Simulation summary

| Formula | Symmetry | Case | Theory | Result | experiment |
|---|---|---|---|---|---|
| CdHg3Mg4S2Se6 | Cm, no. 8 | under uniaxial strain of +1% in the [010] direction | rSCAN | theoretical Eg^dir 0.661 eV | - |
| CH7N7O4 | Pc, no. 7 | - | HISS | theoretical Eg^dir 4.478 eV | - |
| Sr3PSb | Pmmn, no. 59 | - | hybrid DFT (HSE06) | theoretical Eg^dir 1.485 eV; median optical excitation energy 3.933 eV | - |
| Al2TeS4 | C2/m, no. 12 | - | MN12-SX | theoretical Eg^dir 2.783 eV | - |
| scandium nickel oxide Sc2Ni2O7 | Fd-3m, no. 227 | - | revTPSS | theoretical Eg^dir 0.944 eV | - |
| silver mercury gallium telluride AgHg2GaTe4 | I-4, no. 82 | - | hybrid DFT (HSE06) | theoretical Eg^dir 0.459 eV | - |
| Ge2Bi2Te5 | Cm, no. 8 | +1.6% equibiaxial strain in (100), other strain components zero | evGW0@PBEsol | theoretical Eg^dir 0.600 eV | - |
| indium(II) sulfide (InS) | Pnnm, no. 58 | under uniaxial strain of +0.5% in the [001] direction | hybrid DFT (HSE06) | theoretical Eg^dir 2.662 eV; hole effective mass (harmonic mean over directions) 0.684 m_e; elastic strain energy 0.155 meV/atom; uniaxial stress σ (positive in tension) 0.365 GPa | unstrained InS (orthorhombic, Pnnm): smallest direct gap = 2.58 eV (single crystal, 10 K, optical absorption) |
| BeCd2SSe2 | Imm2, no. 44 | - | LMBJ | theoretical Eg^dir 2.335 eV | - |
| Pb2SnZr3O9 | P4/mmm | on the lattice of Pb2SnTi3O9 | DFT (PBEsol) | theoretical Eg^dir 1.941 eV | - |
| boron iodide (BI3) | P63/m, no. 176 | external pressure of 6 GPa | HSE06+D3 | theoretical Eg^dir 2.829 eV; hole effective mass (harmonic mean over directions) 0.554 m_e | - |
| 36H-carborundum | - | - | r2SCAN+D3(BJ) | theoretical Eg^dir 3.358 eV | SiC (cubic, F-43m): smallest direct gap = 6.0 eV (300 K) |
| LiCdAlTe3 | Cm | - | DFT-LDA | theoretical Eg^dir 1.259 eV | - |
| CO2 | P42/mnm | - | hybrid DFT (HSE06) | theoretical Eg^dir 8.959 eV | - |
| Mg2Zn4S5Te | P3, no. 143 | - | GW (G0W0 from r2SCAN) | theoretical Eg^dir 3.783 eV | - |
| rubidium potassium tin chloride RbKSnCl6 | I-4, no. 82 | - | hybrid DFT (HSE06) | theoretical Eg^dir 4.227 eV; G_Hill 2.70 GPa; Young's modulus E in the Hill approximation 7.38 GPa; elastic stiffness constant C11 16.46 GPa; elastic stiffness constant C12 4.87 GPa; elastic stiffness constant C13 6.85 GPa | - |
| strontium zirconium titanium oxide Sr2ZrTiO6 | P4/mmm, no. 123 | cell parameters taken from Ba2ZrTiO6 | TM | theoretical Eg^dir 2.201 eV | - |
| strontium pyroniobate (Sr2Nb2O7) | Cmc21, no. 36 | - | hybrid DFT (HSE06) | theoretical Eg^dir 4.355 eV | band gap = 4.0 eV (layered perovskite) |
| wurtzite MgTe | P63mc | +5.4% shear strain between [1-100] and [11-20] | HSE03 | theoretical Eg^dir 2.990 eV; hole effective mass (harmonic mean over directions) 0.538 m_e | unstrained MgTe (β, wurtzite, P63mc): band gap = 3.49 eV (direct) |
| titanium platinum nickel silicide Ti3Pt2NiSi3 | P3m1, no. 156 | under uniaxial strain of +1% in the [11-20] direction | hybrid DFT (HSE06) | theoretical Eg^dir 1.813 eV | - |
| scandium sodium tin sulfide ScNaSnS4 | Imma, no. 74 | cell parameters taken from ScAgSnS4 | hybrid DFT (HSE06) | theoretical Eg^dir 1.594 eV | - |
| indium titanium oxide In2Ti2O7 | C2/m, no. 12 | -2% (001) biaxial strain | DFT (PBEsol) | theoretical Eg^dir 3.201 eV | - |
| Al2Si2S5O | Cm, no. 8 | - | DFT (r2SCAN) | theoretical Eg^dir 2.671 eV | - |
| barium cadmium sulfide Ba2CdS3 | P-3m1, no. 164 | - | DD-r2SCANH | theoretical Eg^dir 3.431 eV | - |